Computed values

SrNd₂B₁₅H₂ in I4/mmm, #139 was studied in r²SCAN (remark: 4f moments left out), where its magnetic moment equals 0.0 μB/atom. Na₃SnBi₂ in P4/mmm, #123 was studied in r²SCAN+rVV10, where its width of the clear window above the lowest plasmon equals 0.13 eV, its width of the hyperbolic range of photon energy equals 1.39 eV, its chroma C* equals 3, its lightness L* equals 87, its redness a* equals 0.00 and its yellowness b* equals -3. Eu₃Ta₂O₈ in I4₁/a, #88 was studied in r²SCAN, where its formation energy equals -3.2 eV/atom. CuFe4AlS8 in R3m was studied in r²SCAN+DMFT at 600 K with no U on the anions and a fixed double counting, where its daylight transmittance of a metal's 10 nm film by DMFT equals 40 %, its paramagnet's gap in DMFT's optics equals 0.0 eV, its weight of the conductivity under 0.5 eV by DMFT, as a share of the bands' equals 86 %, its absorption coefficient at 5000 nm by DMFT equals 20.8 per μm, its reflectance at 5000 nm by DMFT equals 79 % and its solar absorptance of a flat surface by DMFT equals 56 %. Within r²SCAN+U, TiV₂O₇ in P1, #1 is found to have a theoretical band gap of 2.1 eV. Within strained cells' stresses (r²SCAN+rVV10), Mg4HgCd2ZnSb16 in I222 (temperature: 600, bands: hse06, carriers: holes, doping: 19) is found to have a longitudinal modulus, as AMSET was given it of 55 GPa. FrNb₃O₈ in P2₁/m, #11 (temperature: 300) was studied in HSE06, where its lattice thermal conductivity in its best direction at 300 K by the Boltzmann equation in HSE06 equals 1.22 W/(m K), its mean lattice thermal conductivity with one isotope of each element at 300 K by the Boltzmann equation in HSE06 equals 0.89 W/(m K), its share of the heat-carrying phonons' scattering that is by four-phonon collisions at 300 K by the Boltzmann equation in HSE06 equals 18.8 %, its free path beyond which half of the heat is carried at 300 K by the Boltzmann equation in HSE06 equals 1.9 nm, its lattice thermal conductivity along a at 300 K by the Boltzmann equation in HSE06 equals 0.39 W/(m K) and its lattice thermal conductivity along b at 300 K by the Boltzmann equation in HSE06 equals 1.05 W/(m K). Within r²SCAN, the (0001) surface of Tc3N in P63/mmc is found to have a surface energy of 1.3 J/m2. Within HSE06, HgTiO3 in R-3 is found to have a formation energy of -2.0 eV/atom. CoAl₃ in P6₃/mmc, #194 was studied in r²SCAN, from the Fermi surface, where its mean plasma frequency equals 3.70 eV. Cu2Ga2Se3S in C2 was studied in r²SCAN, where its volume equals 21 Å³/atom. Within HSE06, orthorhombic calcium titanate is found to have a theoretical band gap of 3.9 eV. When it is measured, the band gap is 3.2 eV (powder, 295 K, UV-vis absorption).